With HSE12, we obtain for Lu3ScGe4 in Cm (-2% biaxial strain in the (010) plane) a calculated E_gap of 0.00 eV.
With HSE06 hybrid DFT, we obtain for TlCuCdS2 in P2/c a calculated E_gap of 1.92 eV.
Calculations on Sn2BiNbO6 in R3 (+4.5% uniaxial strain along [11-20]) with evGW@r²SCAN yield a calculated E_gap of 3.51 eV.
Calculations on Na2SrCaMg2Si2N6 in C2 with HSE06 hybrid DFT yield a calculated E_gap of 3.70 eV.
Calculations on Pb5H10N2Te2 in C2/c (at 6 GPa) with SG4 yield a calculated E_gap of 0.52 eV.
Calculations on MoReS4 in P-6m2 (at 0.5 GPa) with HLE17 yield a calculated E_gap of 0.00 eV.
Calculations on Ca2WInO6 in Fm-3m with SCAN yield a calculated E_gap of 0.00 eV.
Calculations on wurtzite-stannite Cu2CdGeS4 in Pmn21 with CAM-B3LYP yield a calculated E_gap of 4.57 eV. Measurements on Cu2CdGeS4 (Pmn21) find a band gap of 2.05 eV (orthorhombic wurtzite-like, quoted from earlier experiment).
With BEEF-vdW, we obtain for Pt4CoCu5 in C2/m a calculated E_gap of 0.00 eV.
With HSE12, we obtain for Mg3Pd4Ga2 in P-3m1 (+2.4% biaxial strain in the (0001) plane) a calculated E_gap of 0.00 eV.
With HSE06 hybrid DFT, we obtain for GaAl2P3 in P3m1 (-1.6% uniaxial strain along [0001]) a calculated E_gap of 2.20 eV.
Calculations on ordered Cd0.25Hg0.25Zn0.5S in Fmm2 with N12 yield a calculated E_gap of 1.24 eV.
With HSE06 hybrid DFT, we obtain for LaAg2O4 in I41/a (+0.75% biaxial strain in the (001) plane) a calculated E_gap of 0.00 eV.
With DD-r²SCANH, we obtain for ordered Ga0.5Al0.5Se in P-6m2 a calculated E_gap of 2.27 eV.
Calculations on In2TiN3 in Cmmm with HSE06 hybrid DFT yield a calculated E_gap of 0.00 eV.
Calculations on ordered AgCNTe0.5Se0.5 in P3m1 with HSE06 hybrid DFT yield a calculated E_gap of 2.25 eV.
Calculations on phi-AgIn2 in I4/mcm with HSEsol yield a calculated E_gap of 0.00 eV. When it is measured, the band gap is 0 eV (C16, a metal, no gap).
Calculations on Ta3B2 in P4/mbm (-1.5% biaxial strain in the (110) plane) with rSCAN yield a calculated E_gap of 0.00 eV.
With vdW-DF-cx, we obtain for sodium trichloride (NaCl3) in R-3m (+1% uniaxial strain along [1-100], other dimensions held) a calculated E_gap of 1.92 eV.
With GGA-PBEsol, we obtain for ZrFeRhIn in F-43m a calculated E_gap of 0.00 eV.
With GGA-PBEsol, we obtain for MoAu5 in Cmmm (on the lattice of MoRh5) a calculated E_gap of 0.00 eV.
With GGA-PBEsol, we obtain for ordered CoGe0.4Si0.6 in P2/m a calculated E_gap of 0.00 eV.
With HSE06 hybrid DFT, we obtain for Mn2Au4Pd3 in C2/m (on the lattice of Mn2Au4Cu3) a calculated E_gap of 0.00 eV.
Calculations on C6H6N4O2 in P-1 (at 4 GPa) with HSE06+D3 yield a calculated E_gap of 3.76 eV.
Calculations on MgAu2Ga in Fm-3m (+2.4% biaxial strain in the (001) plane) with r2SCAN meta-GGA yield a calculated E_gap of 0.00 eV.
With v2-sregTM, we obtain for Hf2VS2Se4 in P-3m1 (-1.6% uniaxial strain along [0001]) a calculated E_gap of 0.00 eV.
With r2SCAN meta-GGA, we obtain for Ag2CuSn in P4/mmm a calculated E_gap of 0.00 eV.
With r2SCAN meta-GGA, we obtain for Hf4GaGeC2 in P-6m2 a calculated E_gap of 0.00 eV.
With DFT-LDA, we obtain for tungsten dioxide (WO2) in R3m a calculated E_gap of 0.98 eV.
With r²SCANh, we obtain for AgCoRhF6 in P312 a calculated E_gap of 2.93 eV.
With r2SCAN meta-GGA, we obtain for MgHfCo2 in Fm-3m a calculated E_gap of 0.00 eV.
Calculations on Ta3Ag in Cmmm (at 8 GPa) with sX-LDA yield a calculated E_gap of 0.00 eV.